DFT results

r²SCAN+U gives Li2FeTiO4 [Cm] a bulk modulus of 111 GPa.
r²SCAN gives NiIrBe2 [Fm-3m] a bulk modulus of 233 GPa.
r²SCAN gives rock-salt LuSe a net magnetic moment of 0.00 μB/atom.
r²SCAN gives Li4IrGa2 [I4/mcm] (no spin) a volume of 18.8 Å³/atom.
a study of an altermagnet's splitting in HSE06 (with r²SCAN+rVV10's k-mesh correction) predicts that CoMnPN3 [Cm] (remark: from a coarse k-mesh) has a mean altermagnetic splitting in HSE06 of 0.077 eV.
HSE gives Rb2CuFeCl6 [I4/mmm] a volume of 25.3 Å³/atom.
r²SCAN0 predicts that NaLiBa2F6 [Fm-3m] has a calculated band gap of 9.73 eV.
HSE predicts that Hg3O2Cl2 [I213] has a calculated least direct gap of 2.33 eV.
r²SCAN+U gives CsCrBr3 [C2/c] a volume of 33.2 Å³/atom. In the lab, CsCrBr3 (P63mc) shows a volume of 32.44 Å³/atom (diffraction).
r²SCAN predicts that La2Lu2Ni3O9 [C2/m] has a density of 7.93 g/cm³ and a cohesive energy of 6.18 eV/atom.
r²SCAN+U predicts that PbNi3O6 [P-31m] has a net magnetic moment of 0.00 μB/atom.
HSE predicts that K2MnCrF6 [I4/mmm] has a calculated band gap of 2.48 eV.
r²SCAN with spin-orbit coupling predicts that Lu2InF7 [Cmm2] has a band gap with spin-orbit coupling in r2SCAN of 4.27 eV.
r²SCAN+rVV10 gives Cs3Mo2I9 [R3m] a net magnetic moment of 0.00 μB/atom.
r²SCAN predicts that EuPtZn2Ge [I4mm] has a shear modulus of 33 GPa and a Young's modulus of 87 GPa.
r²SCAN gives NiCuZn2 [I4/mmm] a net magnetic moment of 0.00 μB/atom.
GGA-PBE gives Lu2O2(CN2) [P-3m1] a density of 7.46 g/cm³, an energy above competing phases of -28 meV/atom and a cohesive energy of 6.82 eV/atom.
r²SCANh predicts that BeWN2 [P63mc] has a calculated band gap of 1.90 eV.
r²SCAN gives Ba2OsO5 [P4/mmm] a net magnetic moment of 0.00 μB/atom.
r²SCAN+rVV10 gives NbNBr [Pmmn] a density of 5.36 g/cm³, an energy above competing phases of 27 meV/atom, a cohesive energy of 5.52 eV/atom and a states at Fermi level of 0.23 per eV per atom.
r²SCAN+rVV10 predicts that KZnSb2 [P4/nmm] has a density of 4.82 g/cm³, a cohesive energy of 2.37 eV/atom and a states at Fermi level of 0.266 per eV per atom.
GGA-PBE predicts that cubic double perovskite Rb2KBiF6 has a volume of 22.5 Å³/atom. In the lab, Rb2KBiF6 (Fm-3m) shows a volume of 20.56 Å³/atom (diffraction).
r²SCAN gives HfNbSi4 [Amm2] a net magnetic moment of 0.00 μB/atom.
r²SCAN gives CaFe2F6 [P-31m] a largest atomic moment of 3.45 μB, a magnetisation of 0.00 T and a lead of parallel spins over the best other order of -1 meV per magnetic atom.